First-principles data

| compound | space group | case | theory | remark | maximum zone-center phonon frequency (no LO-TO splitting) [cm-1] | experiment |
|---|---|---|---|---|---|---|
| orthorhombic Cd$_{2}$Mg$_{2}$Cs$_{4}$As$_{3}$P | Fmm2 | - | GGA-PBEsol | without LO-TO splitting | 268 | - |
| Sc2GaSi2 | P4/mbm | - | PET-OMat-S (machine-learned potential) | without LO-TO splitting | 433 | - |
| 3R-TaS$_{2}$ | - | +2% biaxial strain in the (0001) plane, other dimensions held | r2SCAN+D3(BJ) | without LO-TO splitting | 401 | unstrained TaS2 (2H, P63/mmc): highest zone-centre phonon 404 cm⁻¹ (single crystal, 300 K, Raman spectroscopy) |
| SnGeP2 | I-42d | - | rev-vdW-DF2 | without LO-TO splitting | 336 | - |
| orthorhombic W$_{3}$Ta | Immm | +1% biaxial strain in the (001) plane | r²SCAN | without LO-TO splitting | 212 | - |
| SrRhFeB2 | I-4m2 | - | SevenNet-l3i5 (machine-learned potential) | without LO-TO splitting | 526 | - |
| hexagonal NbSc$_{2}$B$_{6}$ | P6/mmm | - | r²SCAN | without LO-TO splitting | 828 | - |
| rhombohedral Hg$_{3}$CdSe$_{4}$ | R3m | at 0.5 GPa | Stillinger-Weber (force field) | without LO-TO splitting | 250 | - |
| tetragonal Ga$_{2}$AgNaTe$_{4}$ | I-4 | -2.25% biaxial strain in the (001) plane | HSEsol | without LO-TO splitting | 213 | - |
| orthorhombic HgCaSrP$_{2}$ | Cmc2$_{1}$ | - | GGA-PBEsol | without LO-TO splitting | 281 | - |
| trigonal SnRb$_{2}$H$_{6}$ | P-3m1 | - | GGA-PBEsol | without LO-TO splitting | 1531 | - |
| Rb2AgAuTe2 | P-6m2 | - | optB88-vdW | without LO-TO splitting | 137 | - |
| trigonal Nb$_{2}$LiNaS$_{4}$ | P-3m1 | - | HSE | without LO-TO splitting | 433 | - |
| Mg₂HgBeTe₄ | R3m, no. 160 | - | MACE-MPA-0 (machine-learned potential) | without LO-TO splitting | 453 | - |
| sphalerite-type CdTe | - | +1.12% shear strain between [001] and [110] | GGA-PBEsol | without LO-TO splitting | 141 | unstrained CdTe (F-43m): highest zone-centre phonon 141 cm⁻¹ (Raman scattering) |
| monoclinic Hg$_{3}$Mg$_{3}$Se$_{2}$S$_{4}$ | Cm | on the lattice of Cd3Hg3Se2S4 | HSE | without LO-TO splitting | 319 | - |
| SrCuIn3 | I4mm | - | GGA-PBEsol | without LO-TO splitting | 195 | - |
| zinc-blende BeTe | - | +3.38% shear strain between [110] and [001] | GGA-PBEsol | without LO-TO splitting | 481 | BeTe (F-43m): highest zone-centre phonon 461 cm⁻¹ (film, Raman scattering) |
| orthorhombic ZnHg$_{2}$CdTe$_{4}$ | Pmm2 | - | GGA-PBEsol | without LO-TO splitting | 172 | - |
| La2Cu | P-3m1 | - | GGA-PBEsol | without LO-TO splitting | 142 | - |
| Mg5HgO6 | P4/mmm | - | GGA-PBEsol | without LO-TO splitting | 647 | - |
| trigonal NaGeP | P3m1 | - | DFT-LDA | without LO-TO splitting | 368 | - |
| hexagonal Cu$_{2}$Ir | P-62m | - | GGA-PBEsol | without LO-TO splitting | 231 | - |
| CaC2-II | C2/c | - | r²SCAN | without LO-TO splitting | 1924 | highest zone-centre phonon 1874 cm⁻¹ (powder, Raman) |
| tetragonal V$_{3}$Ta$_{3}$N$_{4}$ | P4mm | - | PET-OMat-S (machine-learned potential) | without LO-TO splitting | 661 | - |
| monoclinic Y$_{6}$N$_{3}$S$_{2}$O | C2/m | on the lattice of Sc6N3S2O | GGA-PBEsol | without LO-TO splitting | 607 | - |
| tetragonal AuY$_{2}$LiO$_{2}$Te$_{2}$ | P-4m2 | +2.4% uniaxial strain along [100] | GGA-PBEsol | without LO-TO splitting | 466 | - |
| orthorhombic AlFe$_{2}$Zr$_{2}$ | Immm | -1.5% uniaxial strain along [100] | SevenNet-l3i5 (machine-learned potential) | without LO-TO splitting | 302 | - |
| cubic Ga$_{4}$SrBa | F-43m | - | GGA-PBEsol | without LO-TO splitting | 173 | - |
| YCuOTe | P4/nmm | - | r²SCAN | without LO-TO splitting | 490 | - |
| Ta4Cu | Fmmm | - | HSE | without LO-TO splitting | 203 | - |
| monoclinic ZnV | P2$_{1}$/m | - | HSE | without LO-TO splitting | 284 | - |